Calculated properties

Task: estimate the TM result for BiIn4 in Cmce, #64 (remark: doubtful: it includes the strain energy of another functional's geometry).
Answer: energy relative to the C2/m structure 78.90 meV/atom

Q: What does optB88-vdW give for Mo3Ti in R-3m, #166?
A: The density of states within about 0.2 eV of the Fermi level is 0.798 states/eV per atom and the mean Fermi velocity is 5.474 10⁵ m/s.

Q: What does HSE06 give for Ga2NbTa2 in P4/mbm, #127?
A: The calculated band gap is 0.00 eV.

Q: What does PET-OMat-S (machine-learned potential) give for Y3Co2Zn in P4/mmm?
A: The lowest optical phonon at the zone centre (negative if imaginary) is 57.91 cm⁻¹.

Q: What does rev-vdW-DF2 give for SiBr4 in I-43m (remark: doubtful: two programs disagree under rev-vdW-DF2)?
A: The volume is 39.1 Å³/atom.
When SiBr4 (P21/c) is measured, the volume is 33.91 Å³/atom (147 K, diffraction).

Task: estimate the r²SCAN result for TaMoAsBi in Imm2, #44.
Answer: density of states within about 0.2 eV of the Fermi level 0.659 states/eV per atom and mean Fermi velocity 3.851 10⁵ m/s

Q: What does HSE06 give for YCuSnS3 in P21/m (+1.5% biaxial strain in the (001) plane)?
A: The volume is 22.5 Å³/atom.

Q: What does r²SCAN give for InFeMn6O2 in Fm-3m, #225 ((001) in-plane biaxial strain of -2.4%)?
A: The net magnetic moment is 2.44 μB/atom.

Task: estimate the GGA-PBEsol result for FeTi5 in C2/m, #12.
Answer: density 5.409 g/cm³, mean distance to the nearest neighbour 2.558 Å, lattice constant a 9.805 Å, lattice constant b 2.970 Å, lattice constant c 6.605 Å and β of the conventional cell 109.6 °

Q: What does rev-vdW-DF2 give for In4Bi2Se9 in P-1?
A: The formation energy is -0.45 eV/atom.

Task: estimate the SG4 result for Zn6MgS6Se in R3m, #160 (1 GPa).
Answer: hole mass (harmonic mean over directions) 0.420 m_e

Q: What does vdW-DF2 give for AuMo3 in Pm-3n, #223?
A: The density of states within about 0.2 eV of the Fermi level is 0.797 states/eV per atom.

Task: estimate the GGA-PBEsol result for InAgSeTe in R3m, #160 (ε_biax = +2.4% in the (0001) plane, all other strains zero) (remark: doubtful).
Answer: mean Fermi velocity 3.285 10⁵ m/s

Q: What does PET-OMat-S (machine-learned potential) give for VSeS in Pm, #6 (remark: doubtful: it includes the strain energy of another functional's geometry)?
A: The formation energy is -0.78 eV/atom.

Q: What does optB88-vdW give for Ni2Co3 in P4/mmm, #123?
A: The density of states within about 0.2 eV of the Fermi level is 1.164 states/eV per atom, the spin polarisation near the Fermi level is -73.66 % and the largest spin moment on one atom is 1.680 μB.

Q: What does GGA-PBEsol give for K2AlInSb2 in Cm?
A: The calculated band gap is 0.33 eV.